Calculated properties

* Sc<sub>2</sub>GeO<sub>5</sub> (I4<sub>1</sub>/amd): rigid-ion Morse (force field) V/N 13.2 Å³ per atom [expt.: Sc2GeO5 (C2/c): volume = 12.69 Å³/atom (diffraction)]
* Hg<sub>3</sub>STe<sub>2</sub> (Cm): r²SCAN V/N 32.2 Å³ per atom
* Cu<sub>2</sub>ZnSiS<sub>2</sub>Te<sub>2</sub> (Fmm2): PBEsol V/N 21.6 Å³ per atom
* CoPt<sub>7</sub> (Fm-3m): PET-OMat-S (machine-learned potential) V/N 15.2 Å³ per atom
* GeSSe (P21/c): HSE06+D3 V/N 27.4 Å³ per atom
* ordered CrGaSe<sub>2.5</sub>S<sub>0.5</sub> (Cm): r2SCAN+rVV10 V/N 21.8 Å³ per atom
* WCo<sub>5</sub> (Pm): r²SCAN V/N 11.5 Å³ per atom
* ordered Ta<sub>0.25</sub>Nb<sub>0.75</sub>Zn (I4mm): PBEsol V/N 16.3 Å³ per atom
* Li<sub>2</sub>RaGeTeSe<sub>3</sub> (Cm): PBEsol V/N 27.4 Å³ per atom
* Ta2Nb3Pt (Cmmm): r²SCAN V/N 17.4 Å³ per atom
* Mn<sub>2</sub>Rh<sub>3</sub>Ge (P-3m1): PBEsol V/N 13.5 Å³ per atom
* ordered KNa<sub>0.5</sub>Li<sub>1.5</sub>NiO<sub>2</sub> (C222): HSE06 V/N 13.9 Å³ per atom
* TiPtSi<sub>2</sub> (Pmn2<sub>1</sub>): PBEsol V/N 14.2 Å³ per atom
* Pt<sub>4</sub>Cu (I4/m): MEAM (force field) V/N 14.5 Å³ per atom
* Cr12CoRu3 (Fm-3): PBEsol V/N 11.7 Å³ per atom
* monoclinic NaN<sub>3</sub>: PBEsol V/N 14.4 Å³ per atom
* BaCaBiBr (R-3m): r2SCAN+rVV10 V/N 39.1 Å³ per atom
* Ag6ZnSn2 (Immm): PET-OMat-S (machine-learned potential) V/N 20.0 Å³ per atom
* TaNb3W4 (I4mm): PBEsol V/N 16.5 Å³ per atom
* In<sub>3</sub>Ga<sub>3</sub>S<sub>2</sub>Te<sub>4</sub> (Cm): HSE06+D3 V/N 31.2 Å³ per atom
* ordered BaCaCdAs<sub>0.5</sub>P<sub>0.5</sub>Bi (Cm): HSE06 V/N 31.3 Å³ per atom
* B2AsP (P-4m2): MACE-MPA-0+D3(BJ) (machine-learned potential) V/N 12.4 Å³ per atom
* MnSn<sub>4</sub>Se<sub>5</sub> (I4): MACE-MPA-0 (machine-learned potential) V/N 26.3 Å³ per atom
* MgNi5As2 (C2/m): r²SCAN V/N 13.2 Å³ per atom
* ordered Al<sub>1.5</sub>Ga<sub>0.5</sub>Ge<sub>2</sub>O<sub>7</sub> (P1): r²SCAN V/N 11.6 Å³ per atom
* Au2Cu3Al2 (C2/m): r²SCAN V/N 14.1 Å³ per atom
* Ca<sub>2</sub>Sc<sub>3</sub>InO<sub>8</sub> (Cm): PBEsol V/N 11.9 Å³ per atom
* CoNi<sub>2</sub>InSb (P-6m2): PBEsol V/N 15.1 Å³ per atom
* Sr2CaCr3Ni3P6 (F222): MACE-MPA-0 (machine-learned potential) V/N 17.2 Å³ per atom
* ZnSiP<sub>2</sub> (C2): MACE-MPA-0 (machine-learned potential) V/N 19.6 Å³ per atom
* MgCo<sub>2</sub>B<sub>2</sub> (I4/mmm): SevenNet-l3i5 (machine-learned potential) V/N 10.5 Å³ per atom
* BaMgAuGa<sub>2</sub> (Imm2): PBEsol V/N 23.0 Å³ per atom